When Fe2Pt (R32) (on the lattice of Ru2Pt) is calculated with WC, the density of states within about 0.2 eV of the Fermi energy is 1.160 states/eV per atom, the spin polarisation near the Fermi level is -67.78 % and the largest on-site spin moment is 2.827 μB.
When rhombohedral ordered Zr$_{0.2}$Ti$_{0.8}$N (R$\bar{3}$m) is calculated with PBEsol, the density of states within about 0.2 eV of the Fermi energy is 0.404 states/eV per atom.
When tetragonal SnMgO$_{2}$ (P4mm) is calculated with rVV10, the V/N is 18 Å³/atom.
We ran PET-OMat-S (machine-learned potential) on PtCo2Ni (P3m1) and found that its V/N is 12 Å³/atom.
When orthorhombic ordered Ba$_{0.5}$Ca$_{0.5}$TiO$_{3}$ (Pmm2) is calculated with PBE, the calculated lowest direct band-gap energy E$_{dir}$ is 2.678 eV.
When monoclinic SnHfSi$_{2}$O$_{8}$ (Pm) ((001) biaxial strain, ε$_{∥}$ = +3%, ε$_{⊥}$ = 0) is calculated with r2SCAN, the calculated bandgap energy is 2.7 eV.
We ran LDA on tetragonal VSnGe$_{2}$ (P$\bar{4}$m2) (in the unit cell of SnSiGe$_{2}$) and found that its calculated bandgap energy is 0.0 eV.
We ran PBE on tetragonal lithium zinc phosphate (LiZnPO$_{4}$) (I$\bar{4}$) (uniaxially strained by +1% along [001]) and found that its electron effective mass is 0.54 m_0.
When palladium (Pd) is calculated with GFN1-xTB (tight binding), the V/N is 16 Å³/atom. Experiment gives it a volume of 14.75 Å³/atom (diffraction).
When rhombohedral SnSb$_{7}$ (R3m) is calculated with MACE-MPA-0 (machine-learned potential), the lowest q = 0 optical phonon frequency ν$_{opt}$ (minus sign if imaginary) is 43.81 1/cm.
When orthorhombic Hf$_{2}$PbSnO$_{6}$ (Amm2) is calculated with vdW-DF, the orientationally averaged effective hole mass (harmonic average) is 0.641 m_0.
When Ti2TaNi3Ge3 (Amm2) is calculated with PBE, the heat of formation is -0.6 eV atom⁻¹.
We ran rev-vdW-DF2 on trigonal In$_{2}$Hg$_{3}$S$_{6}$ (P3m1) (uniaxially strained by +1% along [11$\bar{2}$0]) and found that its a is 4.114 Å, its lattice constant c is 18.93 Å, its density is 6.084 g/cm³, its average nearest-neighbor distance is 2.544 Å, its shortest S–neighbor distance in the first coordination shell is 2.487 Å and its maximum distance from S to its first-shell neighbors is 2.748 Å.
When monoclinic ordered W$_{0.5}$Mo$_{0.5}$S$_{0.75}$Se$_{1.25}$ (Pm) (-2.4% biaxial strain parallel to (001)) is calculated with PBE+D3(BJ) (remark: doubtful), the electron effective mass is 0.58 m_0.
We ran PBE on tetragonal ordered Zr$_{0.5}$Hf$_{0.5}$O$_{2}$ (P$\bar{4}$m2) (under 6 GPa pressure) and found that its calculated lowest direct band-gap energy E$_{dir}$ is 4.372 eV.
We ran PBE on orthorhombic Al$_{3}$BN$_{4}$ (Cmc2$_{1}$) and found that its heat of formation is -1.1 eV atom⁻¹.
We ran LDA on tetragonal Ni$_{2}$La$_{3}$B$_{2}$N$_{3}$ (I4/mmm) (-2.4% biaxial strain parallel to (001)) and found that its V/N is 13 Å³/atom. As measured, unstrained Ni2La3B2N3 (I4/mmm) has a volume of 14.38 Å³/atom (diffraction).
We ran PET-OMAD-S (machine-learned potential) on cubic AgAuMg$_{2}$ (Fm$\bar{3}$m) (-1.5% biaxial strain parallel to (111)) and found that its total energy per atom referenced to zero strain is 4.249 meV/atom and its direction-averaged in-plane stress σ$_{ip}$ (positive for tension) is -2.678 GPa.
When monoclinic ordered Sn$_{0.25}$Si$_{0.25}$Ge$_{0.5}$ (Pm) (-0.75% biaxial strain parallel to (100)) is calculated with r2SCAN, the calculated bandgap energy is 0.0 eV.
When tetragonal Fe$_{3}$Co (P4/mmm) is calculated with PBEsol, the density of states within about 0.2 eV of the Fermi energy is 0.650 states/eV per atom, the average Fermi velocity is 3.231 10⁵ m/s, the spin polarisation near the Fermi level is -1.15 % and the largest on-site spin moment is 2.526 μB.
When MgPt (Pm-3m) is calculated with EAM (force field), the energy relative to the P213 phase is -103.6 meV/atom.
We ran PET-MAD-S 1.6+D3(BJ) (machine-learned potential) on HgPSe3 (C2/m) (+1% biaxial strain in the (001) plane) and found that its total energy per atom referenced to zero strain is 1.271 meV/atom and its direction-averaged in-plane stress σ$_{ip}$ (positive for tension) is 0.801 GPa.
We ran PBEsol+SOC on a nanosheet of AlBAs$_{2}$ (in the unit cell of AlBP$_{2}$) and found that its calculated bandgap energy is 1.3 eV.
We ran SevenNet-0 (machine-learned potential) on cubic WCuKCl$_{6}$ (F$\bar{4}$3m) (remark: without LO-TO splitting) and found that its highest-frequency Γ mode without LO–TO splitting is 346 1/cm.